Crystal, Space group, System, Method, Remark, Result, observed
BaSr2CaO4, Cmmm, biaxially strained by -2.4% in the (001) plane, MS2, -, calculated minimum vertical band gap 3.027 eV, -
VFeF6, R-3, biaxially strained by -1% in the (0001) plane, optB88-vdW, -, calculated electronic band gap 0.00 eV, -
CsCaTlF4, I4mm, -, DFT-PBEsol, without LO-TO splitting, top zone-centre optical mode 405 cm⁻¹, -
CaCu2Sn2, C2/m, uniaxial strain ε = -0.5% along [001], DFT-r2SCAN, -, lattice constant a 10.94 Å; lattice parameter b 4.228 Å; lattice parameter c 4.780 Å; calculated density 6.372 g/cc; mean NN distance 2.665 Å; shortest bond length from Ca to its first coordination sphere 3.102 Å, "CaCu2Sn2 (C2/m): a = 10.943, b = 4.222, c = 4.834 Å (diffraction, on the paper's own axes)"
LuScCF2, C2/m, -, r2SCAN+D3(BJ), -, mean interatomic distance between scandium and its 6 nearest neighbouring atoms 2.257 Å; mean interatomic distance between lutetium and its 6 nearest neighbouring atoms 2.322 Å, -
VSTe, P3m1, at the lattice parameters of SnSTe, PBEsol+DMFT, -, largest persistent d-electron local moment in the paramagnet 1.621 μB; largest instantaneous d-shell moment m_inst 2.299 μB; mass enhancement factor 3.074, -
Ti2ZnSb3, P-4m2, -, OFR2, -, formation enthalpy -0.37 eV per atom, -
SrLaAuSTe2, Cmcm, -0.8% biaxial strain in the (001) plane, r2SCAN+rVV10, -, calculated electronic band gap 1.06 eV, -
SrRhGa6, P4/mmm, -, DFT-HSE06, doubtful: it includes the strain energy of another functional's geometry, formation enthalpy -0.52 eV per atom, -
TaTi2Mo3Al2, C2, -, DFT-PBEsol, doubtful, EPC constant λ 1.144; mean free path l_e of conduction electrons at 300 K 1.227 nm, -
CaBa3, Fm-3m, -, SCAN, -, cell volume per atom 58.5 Å³/atom, -
Co3PtN, Pm-3m, -, DFT-r2SCAN, -, calculated density 11.78 g/cc; mean NN distance 2.052 Å; lattice constant a 3.789 Å; mean distance between the cobalt site and the 2 closest atoms 1.895 Å, -
HfPbGe2O8, C2/m, -, PET-OMAD-S (machine-learned potential), without LO-TO splitting, top zone-centre optical mode 766 cm⁻¹, -
Mo2RhCo, Pmmm, uniaxial strain ε = +1.2% along [001], PET-MAD-S 1.6 (machine-learned potential), -, strain energy 1.953 meV per atom; uniaxial stress (tension positive) 3.631 GPa, -
RbKCdTe2, I-4m2, -, DFT-PBEsol, -, formation enthalpy -0.64 eV per atom, -
PtHgF6, R-3, -, DFT (LDA), -, calculated minimum vertical band gap 1.860 eV, -
TlMgGaCl6, P312, -, vdW-DF2, -, cell volume per atom 29.0 Å³/atom, -
Rh5Sn, R32, -, MACE-MPA-0 (machine-learned potential), without LO-TO splitting, top zone-centre optical mode 207 cm⁻¹, -
Ba2MgCd3Ge4, C222, "+1% (001) biaxial strain, out-of-plane dimension fixed", PBEsol+D3(BJ), -, N(E) within ~0.2 eV of E_F 0.375 states/eV per atom, -
Cu2MoBr6, R-3, -, rVV10, doubtful, lowest Γ-point phonon frequency excluding acoustic modes (imaginary reported as negative) 40.64 cm⁻¹, -
La4PAsSb2, P2/m, uniaxial strain ε = -1% along [001], DFT-PBEsol, -, lowest Γ-point phonon frequency excluding acoustic modes (imaginary reported as negative) 67.60 cm⁻¹, -
Ba2ZrTiO6, Fm-3m, -, DFT-r2SCAN, -, calculated minimum vertical band gap 2.812 eV, -
Sr2Al2Si2PN5, P1, -, PET-OMAD-S (machine-learned potential), -, formation enthalpy -1.16 eV per atom, -
Sc2InN3, P-3m1, +0.5% uniaxial strain along [0001], evGW0@PBEsol, -, calculated electronic band gap 2.25 eV, -
Mg2Zr2Zn, I4/mmm, -, DFT-PBEsol, -, resistivity ρ at 300 K 38.1 micro-ohm cm, -
Cu2HgBrCl2I, P1, "+1.6% (001) biaxial strain, out-of-plane dimension fixed", PET-OMat-S (machine-learned potential), without LO-TO splitting, top zone-centre optical mode 217 cm⁻¹, -
Ca3Ga2O6, I4/mmm, under an applied pressure of 3 GPa, DFT-r2SCAN, -, cell volume per atom 12.0 Å³/atom, -
PdNO2F6, Cmmm, under an applied pressure of 1.5 GPa, DFT-PBEsol, -, calculated electronic band gap 0.00 eV, -
CaPbO2S, P4mm, -, DFT-r2SCAN, -, formation enthalpy -1.69 eV per atom, -
Na2LaBiSe2S2, P2/m, -, DFT-HSE06, -, calculated electronic band gap 2.22 eV, -
AlGaTe3, Cmc21, -, BEEF-vdW, -, calculated minimum vertical band gap 1.001 eV, -
Rb4HI3, Cmmm, -, MACE-MPA-0 (machine-learned potential), -, VRH shear modulus G 5.30 GPa; E_VRH 13.71 GPa; Γ-point frequency of the computational cell's topmost phonon branch 341.3 cm⁻¹; VRH Poisson's ratio 0.294; isotropic aggregate V_P 2.334 km s⁻¹; shear sound speed (polycrystalline) 1.260 km s⁻¹, -